Simulation summary

L10 PdPt in P4/mmm by PET-OMat-S (machine-learned potential) → shear modulus (Hill average) 44.91 GPa, Young's modulus (Hill average) 125.5 GPa, elastic constant C11 294.6 GPa, elastic constant C12 142.5 GPa, elastic constant C13 181.8 GPa, elastic constant C33 237.8 GPa
Co1 Fe3 Pt4 in C2/m by GGA-PBE → volume 13.9 Å³/atom
SnWO5 in Pm by GGA-PBEsol → formation energy -1.83 eV/atom
Al2 Si2 Sr1 in P-3m1 by SevenNet-l3i5 (machine-learned potential) → volume 22.8 Å³/atom
InGaO3 in R32 by vdW-DF-cx (remark: doubtful: it includes the strain energy of another functional's geometry) → formation energy -1.78 eV/atom
zinc telluride by WC → bulk modulus 51 GPa [measured: bulk modulus = 50.9 GPa]
Li13 Sn5 in P-3m1, under an applied pressure of 6 GPa by r2SCAN meta-GGA → change in volume -13.58 %
Ag5 Ni1 Sn2 in Pm, (100) in-plane biaxial strain of +1% by GGA-PBEsol → theoretical band gap 0.00 eV
Co3 Mn3 S8 in R-3m, (0001) in-plane biaxial strain of +2.4% by MACE-MPA-0 (machine-learned potential) → volume 15.8 Å³/atom
alpha-MoO3 in Pnma by rev-vdW-DF2 → density 4.679 g/cm³, mean distance to the nearest neighbour 1.770 Å, lattice constant a 14.14 Å, lattice constant b 3.703 Å, lattice constant c 3.903 Å, shortest distance from Mo to another atom 1.684 Å [measured: density = 4.696 g/cm³ (299 K), a = 13.864, b = 3.698, c = 3.958 Å (powder X-ray diffraction, on the paper's own axes)]
B1 Ga1 K2 O4 in F-43m by GW (G₀W₀@PBE) → theoretical smallest direct gap 5.737 eV
OsP2 in Pnnm, on the lattice of OsAs2 by GGA-PBE (remark: without LO-TO splitting) → highest zone-center phonon 419 cm-1